formula  symmetry  system  expt.  theory  remark  result
ordered Ga1.5Al1.5N2P  No. 8  biaxial ε∥ = -3.6%, (001) plane  -  rev-vdW-DF2  -  density of states N(E) averaged over approximately EF ± 0.4 eV 0.050 states/eV per atom
Cd8Ir3Ni3  No. 12  biaxial ε∥ = +1.6%, (010) plane  -  DFT-PBE  -  density of states N(E) averaged over approximately EF ± 0.4 eV 0.769 states/eV per atom; elastic strain energy 3.050 meV/atom; average in-plane stress (σxx + σyy)/2 (tensile > 0) 1.877 GPa
Ba3LaTaAl3O12  Amm2  -  -  DFT-PBEsol  -  density of states N(E) averaged over approximately EF ± 0.4 eV 0.273 states/eV per atom
fct FePt  -  at 1.5 GPa  FePt (P4/mmm): ordered moment 2.8 μB (for Fe, by neutron diffraction, on a bulk sample)  DFT-PBEsol  -  density of states N(E) averaged over approximately EF ± 0.4 eV 1.143 states/eV per atom; highest spin magnetic moment among all atomic sites 2.893 Bohr magnetons
Fe5Si3  P63/mcm  -  ordered moment 1.55 μB (D8_8 (Mn5Si3 type), for Fe, 0 K, 6g site)  DFT (LDA)  -  density of states N(E) averaged over approximately EF ± 0.4 eV 0.844 states/eV per atom; degree of spin polarisation around EF -47.05 %; highest spin magnetic moment among all atomic sites 1.854 Bohr magnetons
Pt2Si3Ta  No. 26  -  -  optB88-vdW  -  density of states N(E) averaged over approximately EF ± 0.4 eV 0.291 states/eV per atom
S7SeTaW3  No. 156  with the lattice vectors of W3VS7Se  -  PBE+rVV10L  -  density of states N(E) averaged over approximately EF ± 0.4 eV 0.182 states/eV per atom
C6Hf2NbTi3  No. 12  biaxial ε∥ = -3.6%, (001) plane  -  WC  -  density of states N(E) averaged over approximately EF ± 0.4 eV 0.213 states/eV per atom
Sn6C5  C2/m  -  -  DFT-PBEsol  -  density of states N(E) averaged over approximately EF ± 0.4 eV 0.292 states/eV per atom
ZrNbSi2O8  P1  on the lattice of ZrTiSi2O8  -  DFT-PBE  doubtful  density of states N(E) averaged over approximately EF ± 0.4 eV 0.352 states/eV per atom
ordered Ta0.25Nb0.75O2  No. 47  -  -  DFT-PBEsol  -  density of states N(E) averaged over approximately EF ± 0.4 eV 0.468 states/eV per atom
Cs2S5Si3Sr8  No. 42  -  -  TPSS  doubtful  density of states N(E) averaged over approximately EF ± 0.4 eV 0.454 states/eV per atom
InMo4Se8  No. 216  -  -  DFT-PBEsol  doubtful  density of states N(E) averaged over approximately EF ± 0.4 eV 0.383 states/eV per atom; degree of spin polarisation around EF -20.91 %
ordered NbW0.5Mo0.5S4  No. 25  biaxial ε∥ = +2%, (010) plane  -  optB88-vdW  -  density of states N(E) averaged over approximately EF ± 0.4 eV 0.422 states/eV per atom
TaNbSSe3  P3m1  -  -  DFT (LDA)  doubtful  density of states N(E) averaged over approximately EF ± 0.4 eV 0.681 states/eV per atom
ordered Ta0.5Nb0.5N  No. 6  biaxial ε∥ = +1%, (001) plane  -  DFT-PBE  -  density of states N(E) averaged over approximately EF ± 0.4 eV 0.085 states/eV per atom; elastic strain energy 4.707 meV/atom; average in-plane stress (σxx + σyy)/2 (tensile > 0) 7.032 GPa
ordered Sn0.5Si0.25Ge0.25Se2  No. 2  at 2 GPa  -  DFT-PBEsol  -  density of states N(E) averaged over approximately EF ± 0.4 eV 0.267 states/eV per atom
HfO8VZr2  No. 21  -  -  DFT-PBEsol  doubtful  density of states N(E) averaged over approximately EF ± 0.4 eV 0.279 states/eV per atom; degree of spin polarisation around EF 98.88 %
HfSi6Ti5  No. 47  at 20 GPa  -  WC  -  density of states N(E) averaged over approximately EF ± 0.4 eV 0.505 states/eV per atom
SrAgFeO3  P2/m  -  -  DFT-PBEsol  -  density of states N(E) averaged over approximately EF ± 0.4 eV 0.267 states/eV per atom; degree of spin polarisation around EF -93.98 %; highest spin magnetic moment among all atomic sites 2.591 Bohr magnetons
S8Ti2VW  No. 35  biaxial ε∥ = +1.2%, (001) plane  -  DFT-PBEsol  -  density of states N(E) averaged over approximately EF ± 0.4 eV 0.587 states/eV per atom; elastic strain energy 3.274 meV/atom; average in-plane stress (σxx + σyy)/2 (tensile > 0) 2.449 GPa
PtCdPb  P-42m  -  -  DFT-PBE  -  density of states N(E) averaged over approximately EF ± 0.4 eV 0.442 states/eV per atom
GaSe4Ta4Te4  No. 216  -  -  DFT-r2SCAN  doubtful: the average over energy may be far from the value at the Fermi level itself, and can even change the other way  density of states N(E) averaged over approximately EF ± 0.4 eV 0.590 states/eV per atom
Ce  No. 225  initial space group C2/m  -  SCAN  -  density of states N(E) averaged over approximately EF ± 0.4 eV 1.944 states/eV per atom